Simulation summary

- Ge₂La₂Pd₅ (space group P4/mmm), V_La⁰ (12-fold site), supercell size: 36 atoms: DFT (r2SCAN) avg. 1NN radial relaxation around the defect (+ outward, − inward) -0.116 Å, maximum host-atom displacement 0.168 Å
- AgAlTe₂ (space group P4̄m2): DFT-LDA atomic volume 28.9 Å³/atom; vs experimental value: AgAlTe2 (I-42d): volume = 29.31 Å³/atom (diffraction)
- In₂S₃ (space group Fddd), V_In⁰ (site 1 of 2), 40-atom supercell, S-rich conditions: AM05 (remark: doubtful: it includes the strain energy of another functional's geometry) energy of formation 3.63 eV
- Ti5Co3Al2 (space group P4/mmm), (110) surface, 6.1 Å film: BEEF-vdW (remark: doubtful) workfunction 4.30 eV
- delta-Pd2Al3 (space group P-3m1), (11-20) surface, 4.2 Å film: r²SCAN+D3(BJ) workfunction 4.72 eV
- InNiSe₃Zr (space group Cmcm): PBEsol+DMFT largest lasting magnetic moment of any d shell in the paramagnetic regime 0.364 μ_B, largest unscreened (instantaneous) d-shell local moment 1.042 μ_B
- CaP₄Y₂Zr (space group P2/m), Nb_Zr, 1 out of 4: HISS density of states within about 0.4 eV of the Fermi energy 0.108 states/eV per atom
- Co6Al5Ge (space group Cmmm): hybrid DFT (HSE06) density of states within about 0.4 eV of the Fermi energy 0.293 states/eV per atom, spin polarization around the Fermi energy 8.57 %, highest spin magnetic moment among all atomic sites 0.846 μ_B
- Al₄As₂InP₃ (space group Imm2): PET-MAD-S 1.6 (machine-learned potential) atomic volume 22.4 Å³/atom
- AsScY(101) surface (space group P4/nmm), 14.4 Å thick film: hybrid DFT (HSE06) (remark: doubtful: it includes the strain energy of another functional's geometry) surface energy per unit area 1.63 J m-2
- AuCu₂Pd₅ (space group I4/mmm): DFT-LDA density of states within about 0.4 eV of the Fermi energy 0.908 states/eV per atom
- Ba₂GaIn₃Mg₄ (space group P4̄m2), V_Mg⁰ (site 2 of 3), 30-atom cell, μi = μi(pure element): DFT (r2SCAN) energy of formation 1.43 eV
- CrPt₄Rh (space group Cm): PET-OMat-S (machine-learned potential) G_VRH 73.31 GPa, modulus of elasticity (Hill average) 197.3 GPa, highest Γ-point phonon frequency of the simulation cell 232.2 cm-1, Poisson's ratio νH in the Hill approximation 0.346, polycrystalline longitudinal sound velocity 4.221 km s⁻¹, isotropic aggregate VS 2.049 km s⁻¹
- CrFeSi (space group F4̄3m), Bi_Si, 1 out of 16: DFT (PBEsol) (remark: doubtful: the moment doesn't fit the electron count, so bands are partly filled on this k-mesh) net spin magnetic moment per cell 0.772 μ_B, highest spin magnetic moment among all atomic sites 0.080 μ_B
- double perovskite Ba₂CdO₆Te(110) surface, 11.8 Å thick film: hybrid DFT (HSE06) mean nearest-neighbour distance 2.117 Å, height difference between the highest and lowest nuclei in the film 11.20 Å, smallest interatomic separation 1.852 Å
- C₂HfTa₃ (space group P3̄m1): MACE-MPA-0 (machine-learned potential) formation energy from the elements -0.63 eV atom⁻¹